{"formula": "Ti2Ni2GeSi", "sg": "P4mm", "xc": "DFT-PBEsol", "volume [Å³ per atom]": 13}
{"formula": "V6Mo3Al2Zn", "sg": "Immm", "xc": "DFT-r2SCAN", "volume [Å³ per atom]": 14}
{"formula": "SrCaMgP₂", "sg": "Cmc2₁", "xc": "DFT-HSE06", "volume [Å³ per atom]": 25}
{"formula": "Mg₂TaCu", "sg": "I4/mmm", "xc": "r²SCAN-L", "volume [Å³ per atom]": 17}
{"formula": "cubic CaF₂", "case": "+2% biaxial strain in the (110) plane", "xc": "DFT-PBEsol", "volume [Å³ per atom]": 14, "experimental value": "unstrained CaF2 (Fm-3m): volume = 13.59 Å³/atom (diffraction)"}
{"formula": "MgAu2Al", "sg": "P4/mmm", "xc": "DFT-r2SCAN", "volume [Å³ per atom]": 17}
{"formula": "TiLi₂", "sg": "P6/mmm", "xc": "rSCAN", "volume [Å³ per atom]": 17}
{"formula": "In₂B₃N₅", "sg": "I-4m2", "xc": "DFT-PBEsol", "volume [Å³ per atom]": 9}
{"formula": "AlB₂N₃", "sg": "P6₃mc", "case": "at 12 GPa", "xc": "DFT-PBEsol", "volume [Å³ per atom]": 7}
{"formula": "In₃AlP₃Sb", "sg": "R3m", "xc": "DFT-PBEsol", "volume [Å³ per atom]": 26}
{"formula": "CsClF₆", "sg": "R-3", "case": "+1.6% biaxial strain in the (0001) plane", "xc": "DFT (LDA)", "volume [Å³ per atom]": 16}
{"formula": "Ru₂Cu₂Zn₃Cd", "sg": "Fmmm", "xc": "SevenNet-0 (machine-learned potential)", "volume [Å³ per atom]": 14}